FeC$_6$Ge$_2$N$_6$ (P-3, No. 147), at 1 GPa
functional: HSE06 hybrid DFT
remark: doubtful: the cells may differ in a second way, such as a distortion that only some of them made, so their differences needn't come from the stated change
calculated E$_{gap}$: 4.93 eV

ZnSiN$_2$ (R-3m, No. 166), on the lattice of ZnCN2
functional: HSE06 hybrid DFT
calculated E$_{gap}$: 0.00 eV

Ti3PtSi4 (Pm), -0.75% uniaxial strain along [001]
functional: DFT (PBEsol)
calculated E$_{gap}$: 0.00 eV

hexagonal SrNiO$_3$
functional: vdW-DF3-opt1
calculated E$_{gap}$: 1.09 eV

Nb5Se4 (I4/m), +1.5% uniaxial strain along [100]
functional: HSE06 hybrid DFT
calculated E$_{gap}$: 0.00 eV
experiment: unstrained Nb5Se4 (I4/m): band gap 0 eV (a metal, no gap)

ordered Ga$_{0.125}$Al$_{0.875}$As (Pmm2, No. 25)
functional: B1WC
calculated E$_{gap}$: 2.13 eV

ordered Hf$_{0.5}$Ti$_{0.5}$O$_2$ (I-4m2, No. 119)
functional: DD-PBE0
calculated E$_{gap}$: 3.97 eV
experiment: Hf0.5Ti0.5O2 (orthorhombic, Pbcn): optical gap 3.42 eV (film, annealed, indirect allowed transition, XPS Hf:Ti 0.38:0.62, optical absorption)

ordered Nb$_{0.8}$Ta$_{0.2}$W (P4/mmm, No. 123)
functional: WC
calculated E$_{gap}$: 0.00 eV

LuHI$_2$ (P6$_3$/mmc, No. 194), +1.6% uniaxial strain along [11-20], other dimensions held
functional: rev-vdW-DF2
calculated E$_{gap}$: 2.73 eV

Sn$_2$Ge$_3$O$_8$ (C2/m, No. 12)
functional: r2SCAN meta-GGA
calculated E$_{gap}$: 3.62 eV

MgZn$_2$O$_3$ (magnesium zinc oxide) (I-4m2, No. 119)
functional: PBEsol+D3
calculated E$_{gap}$: 1.39 eV
experiment: MgZn2O3 (alloy, P63mc): band gap 3.99 eV (film, optical transmission)

PbBi$_2$S$_4$ (lead bismuth sulfide) (Cmcm, No. 63)
functional: HSE06 hybrid DFT
calculated E$_{gap}$: 1.46 eV